Simulation summary

## CuCo2Te4 in I41/amd, neutral Te-on-Cu antisite defect, 28-atom supercell, referenced to the pure elements
r²SCAN-L results
remark: doubtful: it includes the strain energy of another functional's geometry
defect formation energy: 2.79 eV

## Ca2Ga2O5 in Ima2, P dopant on an O site (6-fold site), 1 of 20 replaced
DD-r²SCANH results
calculated largest eigenvalue gap in the neighborhood of the Fermi level: 3.217 eV
calculated highest occupied to lowest unoccupied eigenvalue gap: 3.217 eV
total spin moment per cell: 1 μB
maximum atom-resolved spin moment: 0.404 μB

## NiCuZnAl (110) in P4mm, 4.1 Å slab
r2SCAN results
mean NN distance: 2.443 Å
film thickness t from the outermost nuclear positions: 2.241 Å
shortest interatomic distance: 2.390 Å

## CrRh7 in Fm-3m
r2SCAN results
density of states N(E) averaged over approximately EF ± 0.4 eV: 1.100 states/eV per atom
spin polarization near the Fermi level: 15.49 %
maximum atom-resolved spin moment: 3.001 μB

## BaAgCuSb2 in P4/nmm, neutral Sb monovacancy (5-fold site), 30-atom supercell, referenced to the pure elements
HSE06 results
remark: doubtful: it includes the strain energy of another functional's geometry
defect formation energy: 2.15 eV

## Hf2AuN in P63/mmc, Ag substituting for Au, 1 in 8
r2SCAN results
density of states N(E) averaged over approximately EF ± 0.4 eV: 0.424 states/eV per atom

## Sr2MgRh4As3 in C222, Au dopant on a Rh site (site 2 of 3), 1 of 12 replaced
HSE06 results
remark: doubtful: it includes the strain energy of another functional's geometry
energy of substitution: 1.64 eV

## Ba2CaNbO6 in C2/m
LDA results
density of states N(E) averaged over approximately EF ± 0.2 eV: 0.924 states/eV per atom

## MgScNiCu in F-43m
PBEsol results
density of states N(E) averaged over approximately EF ± 0.2 eV: 0.690 states/eV per atom
average vF: 5.255 10⁵ m/s
Hill-averaged shear modulus GH: 41.31 GPa
Hill-averaged Young's modulus: 108.7 GPa
C11: 136.1 GPa
C12: 79.75 GPa

## U2PdS4 in Fdd2, Pt substituting for Pd, 1 in 4
SevenNet-l3i5 (machine-learned potential) results
energy of substitution: 0.16 eV

## Cu2Al3 in P-3m1, Fe dopant on a Cu site, 1 of 12 replaced
HSE06 results
density of states N(E) averaged over approximately EF ± 0.4 eV: 0.200 states/eV per atom

## Ga2Al3AsSb4 in Cm
r2SCAN results
remark: doubtful
electron band mass: 0.09 m_e

## CoNiCu3 in Imm2
r2SCAN results
calculated energy band gap: 0.00 eV

## 1T-VSe2 in P-3m1, Nb substituting for V, 1 in 9
HSE06+D3(BJ) results
remark: doubtful: it includes the strain energy of another functional's geometry
energy of substitution: -0.57 eV

## wurtzite MnTe (11-20), 8.9 Å slab
PBEsol results
remark: not the ground state
electron work function: 4.62 eV
experiment: MnTe (P63mc): work function = 4.2 eV (film, UPS)

## SrAg6Zn6 in C2/m, neutral Ag self-interstitial, 26-site supercell
optB86b-vdW results
density of states N(E) averaged over approximately EF ± 0.4 eV: 0.313 states/eV per atom

## Ba2AuCuAs2 (11-20) in P-6m2, 8.8 Å slab
r²SCAN+D3(BJ)-ATM+SOC results
EA: 2.63 eV

## MnFe4CoNi2 in P2/m, neutral Mn-on-Ni antisite defect, 32-atom supercell, referenced to the pure elements
PBEsol results
remark: doubtful
defect formation energy: -0.02 eV

## Cu2ZnAlSe4 in I-42m, Ga dopant on an Al site, 1 of 4 replaced
HSE06 results
energy of substitution: 0.67 eV

## Sr8Ca (001) in I4/mmm, 11.8 Å slab
PBEsol results
density of states N(E) averaged over approximately EF ± 0.2 eV: 1.276 states/eV per atom

## Ca2Pd3Zn in R-3m, neutral Pd-on-Zn antisite, 24-atom cell, from the pure elements
optB88-vdW results
remark: doubtful: it includes the strain energy of another functional's geometry
defect formation energy: 0.07 eV

## Sn3S4Se2 in C2/m
r²SCAN+D3(BJ) results
cell volume per atom: 24.2 Å³ per atom

## CuGa2Te4 (101) in I-42m, 5.2 Å slab
r²SCAN+D4+SOC results
remark: doubtful: it includes the strain energy of another functional's geometry
γ_surf: 0.51 J/m^2

## PdBiSe in P213, Pt substituting for Pd, 1 in 8
BEEF-vdW results
density of states N(E) averaged over approximately EF ± 0.4 eV: 0.413 states/eV per atom